Ta$_{2}$AgPd$_{3}$ (space group Pm, #6) was studied in DFT (r2SCAN) (remark: doubtful: the cell and its end members may not have kept one structure), where its energy of mixing from TaPd2 and TaAg2 in the Cmcm structure equals -0.034 meV/atom. Within rVV10, TiNbSe$_{4}$ (space group P2/m, #10) (+1% biaxial strain in the (001) plane) (remark: without LO-TO splitting) is found to have a highest zone-center phonon frequency of 282 cm⁻¹. Within DFT (PBEsol), YSc$_{2}$InN (space group P4/mmm, #123) is found to have a lowest optical phonon at the zone centre (negative if imaginary) of 113.1 cm⁻¹. Within PET-OMat-S (machine-learned potential), Nb$_{4}$VCr (space group Amm2, #38) is found to have a volume of 16.5 Å³ per atom. Within MACE-MPA-0 (machine-learned potential), Ag$_{2}$Cu$_{2}$TiS$_{4}$ (space group I$\bar{4}$2m, #121) (remark: without LO-TO splitting) is found to have a highest zone-center phonon frequency of 381 cm⁻¹. Within DFT (r2SCAN), AlB$_{4}$N$_{5}$ (space group I$\bar{4}$, #82) (remark: without LO-TO splitting) is found to have a highest zone-center phonon frequency of 1050 cm⁻¹. Within rVV10, ZrTiTe$_{4}$ (space group P2/m, #10) (-2% uniaxial strain along [001]) is found to have a lowest optical phonon at the zone centre (negative if imaginary) of 72.55 cm⁻¹. Within r²SCAN+D3(BJ), In3GaSe3S (space group R3m) (at 3 GPa) is found to have a lowest optical phonon at the zone centre (negative if imaginary) of 27.58 cm⁻¹. ZnO (space group P6$_{3}$mc, #186) (-0.5% biaxial strain in the (11-20) plane) was studied in PET-MAD-S 1.6 (machine-learned potential) (remark: without LO-TO splitting), where its highest zone-center phonon frequency equals 561 cm⁻¹. Within DFT (r2SCAN), SrAu$_{2}$GeSn (space group Imm2, #44) is found to have a volume of 23.1 Å³ per atom. Within DFT (PBEsol), cubic Li$_{3}$Sb (+2% biaxial strain in the (001) plane) is found to have a calculated smallest direct gap of 2.293 eV. In the lab, Li3Sb (Fm-3m) shows a smallest direct gap of 3.1 eV (film, optical). Within DFT (PBEsol), PbCd3Se2S2 (space group C2) is found to have a formation energy of -0.51 eV per atom. Within r²SCAN+D3(BJ)-ATM, Sr$_{2}$MgTeO$_{6}$ (space group C2/m, #12) is found to have a mean electronic relative permittivity of 3.457 and a long-wavelength refractive index (mean over directions) of 1.859. Within PET-OMat-S (machine-learned potential), Sc$_{3}$AuGa$_{3}$Si$_{2}$ (space group P$\bar{6}$2m, #189) (remark: without LO-TO splitting) is found to have a highest zone-center phonon frequency of 297 cm⁻¹. Within hybrid DFT (HSE06), Zn2WO4 (space group C2/c) is found to have a calculated band gap of 2.08 eV. PbSnSSe (space group R3m, #160) (+1.6% biaxial strain in the (0001) plane) was studied in hybrid DFT (HSE06), where its volume equals 27.4 Å³ per atom.